Computed values

compound  space group  system  theory  remark  result  observed
monoclinic PbSi5C5Sn  Pm  -  GGA-PBEsol  -  atomic volume 14.4 Å³/atom  -
rhombohedral CoNiSn4  R-3m  -  GGA-PBE  -  DOS near EF (about ±0.2 eV) 0.356 states/eV per atom  -
monoclinic Al3PAsSb  Cm  constrained to the Ga3PAsSb lattice  GGA-PBEsol  -  calculated bandgap 0.75 eV  -
tin disulfide  -  nanosheet  MS2  -  ionisation energy 7.06 eV  -
orthorhombic MnFeNi2  Cmmm  -  revTPSS  -  calculated bandgap 0.00 eV  -
trigonal ordered In0.25Ga0.75Se0.625S0.375  P3m1  -2.25% biaxial (0001) strain at constant perpendicular cell length  PBE+D3(BJ)  -  calculated lowest direct bandgap 0.984 eV  -
orthorhombic Cu2PtNi  Cmmm  -  PET-OMat-S (machine-learned potential)  without LO-TO splitting  maximum zone-center phonon frequency (no LO-TO splitting) 260 cm-1  -
rhombohedral Al7P3As2Sb2  R3m  (0001) plane strained biaxially by -1.5%  GFN1-xTB (tight binding)  -  energy difference ΔE with respect to the unstrained lattice 4.425 meV/atom; ⟨σ∥⟩ (tension positive) -2.167 GPa  -
monoclinic ordered Sn1.5Ge0.5SiN4  Pm  -  PBE0@PBE  -  calculated lowest direct bandgap 3.180 eV  -
GaAl2Sb3  P-3m1  -  GGA-PBE  -  calculated bandgap 0.00 eV  -
rhombohedral GeSi3C  R3m  (0001) plane strained biaxially by +3.6%  GFN1-xTB (tight binding)  -  atomic volume 19.2 Å³/atom  -
hexagonal cadmium sulfide  -  -  GGA-PBE  -  crystal density 4.632 g cm⁻³; nearest-neighbor distance averaged over all atoms 2.561 Å; lattice constant a 4.189 Å; c 6.817 Å; average distance from the Cd site to its 4 nearest neighbors 2.562 Å  density 4.819 g/cm³ (greenockite), a = 5.83 Å
rhombohedral ordered MnSe0.5Te0.5  R3m  spins antiparallel between neighbouring (0001) planes  GGA-PBEsol  -  net magnetic moment μ 0.00 Bohr magnetons per atom  -
Hf3Si3N8  Pm  -  PET-OMat-S (machine-learned potential)  -  lowest zone-center optical phonon frequency (negative if imaginary) -133.2 cm-1  -
monoclinic PtPdSe4  P21/c  pressurized to 1.5 GPa  rev-vdW-DF2  -  longest Se–neighbour distance in the first coordination sphere 2.507 Å; volume change -7.618 %  -
rhombohedral germanium telluride  -  -  HSE06@PBE  -  calculated lowest direct bandgap 0.684 eV  -
trigonal Cd3BeS3Se  P3m1  -  GGA-PBEsol  doubtful  calculated lowest direct bandgap 0.947 eV  -
orthorhombic Ti2NiSi6  Immm  -  r²SCAN  doubtful: it includes the strain energy of another functional's geometry  enthalpy of formation -0.27 eV atom⁻¹  -
cubic barium titanate  Pm-3m  -  GW (G₀W₀@PBE)  -  calculated bandgap 3.05 eV  band gap 3.41 eV (thermal gap from high-temperature equilibrium conductivity (above 600 C), conductivity minimum vs PO2)
cubic CdCo3O4  Pm-3m  -  revPBE  not the ground state  atomic volume 11.0 Å³/atom  -
cubic Na3BiSe4  I-43m  -  r²SCAN  -  bulk modulus B 22 GPa  -
Pb2TiNbO6  P4/mmm  -  LDA  -  DOS near EF (about ±0.2 eV) 0.242 states/eV per atom  -
monoclinic TiSnS2Se2  Cm  -3.6% strain applied along the [100] axis  GGA-PBE  -  lattice constant a 12.26 Å; lattice parameter b 7.777 Å; c 7.129 Å; crystal density 4.502 g cm⁻³; nearest-neighbor distance averaged over all atoms 2.483 Å; shortest S nearest-neighbour distance 2.330 Å  -
In3Al3P3Sb2As  Amm2  -  PET-MAD-S 1.6 (machine-learned potential)  -  bulk modulus B 59 GPa  -
half-Heusler YNiBi  -  -  GGA-PBEsol  -  aggregate compressional wave velocity VP 4.253 km s⁻¹; isotropic aggregate VS 2.467 km s⁻¹; Debye temperature from elastic wave velocities 292.1 K  -
trigonal Nb3RuN4  P3m1  +1.5% biaxial (0001) strain at constant perpendicular cell length  r²SCAN  -  DOS near EF (about ±0.2 eV) 0.415 states/eV per atom  -
LiNb2AgO6  R32  -  SCAN  doubtful: it includes the strain energy of another functional's geometry  enthalpy of formation -2.33 eV atom⁻¹  -
rhombohedral Cd3CoC4O12  R-3  -  PBE+U  -  atomic volume 11.4 Å³/atom  -
iridium  -  -  GGA-PBE  -  bulk modulus B 351 GPa  bulk modulus 341 GPa (fcc, 300 K, neon pressure medium, to 70 GPa, XRD compression)
beta-quartz silica  -  -  RPBE  -  atomic volume 14.2 Å³/atom  volume 13.23 Å³/atom (diffraction)
cubic PbTiO3  Pm-3m  -  PBE+rVV10L  -  lowest zone-center optical phonon frequency (negative if imaginary) -162.4 cm-1  -
InS  R3m  at 1.5 GPa  vdW-DF-cx  -  atomic volume 25.2 Å³/atom  InS (Pnnm) at ambient pressure: volume 23.29 Å³/atom (diffraction)